Computed values

Crystal; Symmetry; System; Functional; Remark; Result; experiment
Y2Pd6In; P-3m1; -; HSE06 hybrid DFT; -; calculated E_g 0.00 eV; -
CrSe2; P-3m1; -; PBEsol+DMFT; -; "largest lasting magnetic moment of any d shell in the paramagnetic regime 2.695 μB; maximum short-time (τ = 0) d-shell moment 3.068 μB"; -
LiAgCdGeSe3Te; P1; -; r2SCAN meta-GGA; -; mixing energy relative to Li2CdGeSe3Te and Ag2CdGeSe3Te in the Cm structure -1.866 meV/atom; -
triclinic As2 Cd1 Ge1 Rb1; No. 2; -; r2SCAN meta-GGA; -; calculated minimum vertical band gap 1.137 eV; -
tetragonal Cu1 Nb1 Ti1; No. 129; -; DFT (PBEsol); -; "single-crystal elastic constant C33 246.5 GPa; single-crystal elastic constant C44 57.68 GPa; Poisson's ratio ν_H in the Hill approximation 0.331; v_L (polycrystal) 5.536 km/s; polycrystalline shear wave velocity 2.784 km/s; Debye temperature derived from elastic moduli 376.3 K"; -
rhombohedral Ba2 Bi1 Nb1 O6; No. 146; -; GW (G0W0 from r2SCAN); -; "calculated widest band gap in the vicinity of the Fermi level 4.097 eV; calculated HOMO-LUMO gap 4.097 eV"; Ba2 Bi1 Nb1 O6 (double perovskite, R-3): band gap 2.8 eV (film, 300 K, UV-vis-NIR absorption)
monoclinic Al4 As1 Ga4 N7; No. 8; substitutional mercury on the aluminum site (site 3 of 4), 12.5% Hg-doped; r2SCAN meta-GGA; -; N(E) within ~0.4 eV of E_F 0.027 states/eV per atom; -
1T-TiSe2; No. 164; substitutional rhenium on the titanium site, 25% Re-doped; HSE06 hybrid DFT; -; N(E) within ~0.4 eV of E_F 0.422 states/eV per atom; -
monoclinic Mo1 Ta3; No. 11; (100) surface plane, film thickness 10.6 Å; rev-vdW-DF2; doubtful: it includes the strain energy of another functional's geometry; surface formation energy 3.16 J/m^2; -
rhombohedral Al1 Ga4 Zn3; No. 166; -; HSE06 hybrid DFT; -; bulk modulus B_0 62 GPa; -
monoclinic Ga5 Ru2 Sr1; No. 12; -; LDA (VWN); -; N(E) within ~0.4 eV of E_F 0.539 states/eV per atom; -
trigonal Al3 As2 In1 P2; No. 156; substitutional sulfur on the phosphorus site (next to 1 Al and 3 In), substitution level 1/18; DD-r2SCANH; doubtful; net spin magnetic moment per cell 1 μB; -